DFT results

Task: estimate the PBE+D3(BJ) result for NaLiBr2 (P4/mmm).
Answer: volume 23 Å³/atom

Q: What does PBE give for TaSiC2 (P-6m2)?
A: The volume is 12 Å³/atom.

Q: What does PBEsol give for TlScSe2 (I4/mcm)?
A: The volume is 27 Å³/atom.

Q: What does PBEsol give for NaLi2Sb (Fm-3m)?
A: The volume is 19 Å³/atom.

Task: estimate the PBEsol+D3(BJ) result for blue gold (AuIn2) (ε_biax = -3% in the (001) plane).
Answer: volume 22 Å³/atom
Measurements on unstrained AuIn2 (Fm-3m) find a volume of 22.91 Å³/atom (diffraction).

Q: What does PET-OMAD-S (machine-learned potential) give for In2AlAs3 (Imm2)?
A: The volume is 26 Å³/atom.

Q: What does r2SCAN+D3(BJ) give for GaAl2P3 (I-4m2)?
A: The volume is 20 Å³/atom.

Task: estimate the PBEsol result for NbRuAl2 (I-4m2).
Answer: volume 15 Å³/atom

Q: What does LDA give for Sc3PbC (Pm-3m)?
A: The volume is 18 Å³/atom.

Task: estimate the GFN1-xTB (tight binding) result for InGaN2 (R-3m) (ε_biax = -3% in the (0001) plane).
Answer: volume 12 Å³/atom

Q: What does PBEsol give for YRh2Si2 (I4/mmm)?
A: The volume is 16 Å³/atom.

Task: estimate the SevenNet-l3i5 (machine-learned potential) result for Ru2CuAl (I-4m2).
Answer: volume 14 Å³/atom

Q: What does PBEsol give for ScAl2N3 (P3m1)?
A: The volume is 12 Å³/atom.

Task: estimate the LDA+SOC result for sphalerite-type CdSe (at 2 GPa).
Answer: volume 27 Å³/atom
In experiments on CdSe (P63mc) at ambient pressure, the volume is 28.05 Å³/atom (diffraction).

Q: What does LDA give for AuCu3-type YPt3?
A: The volume is 16 Å³/atom.
As measured, it has a volume of 16.84 Å³/atom (diffraction).

Q: What does PET-OMat-S (machine-learned potential) give for CdIn2 (Fm-3m)?
A: The volume is 29 Å³/atom.

Q: What does Stillinger-Weber (force field) give for Zn2TeS (P-4m2)?
A: The volume is 24 Å³/atom.

Q: What does PET-OMAD-S (machine-learned potential) give for Cs2IBr (P4/mmm)?
A: The volume is 42 Å³/atom.

Q: What does Stillinger-Weber (force field) give for wurtzite ZnTe (P6_3mc) (ε_biax = -3.6% in the (0001) plane)?
A: The volume is 27 Å³/atom.
As measured, unstrained ZnTe (P63mc) has a volume of 27.59 Å³/atom (diffraction).

Q: What does RPBE give for VMoN2 (Imm2)?
A: The volume is 10 Å³/atom.

Task: estimate the MACE-MPA-0 (machine-learned potential) result for Ca3Sb2 (P-3m1) (remark: doubtful: it relaxed to a cell whose proportions differ from the given one's by over 8%).
Answer: volume 34 Å³/atom

Q: What does PBE give for Li (Im-3m) (at 1 GPa)?
A: The volume is 19 Å³/atom.
In experiments on Li (Im-3m) at ambient pressure, the volume is 21.61 Å³/atom (293 K, diffraction).

Q: What does PBE+rVV10L give for zincblende BP (F-43m) (at 5 GPa)?
A: The volume is 11 Å³/atom.
In experiments on BP (F-43m) at ambient pressure, the volume is 11.68 Å³/atom (diffraction).

Task: estimate the PBEsol result for AlIn3 (Pm-3m).
Answer: volume 24 Å³/atom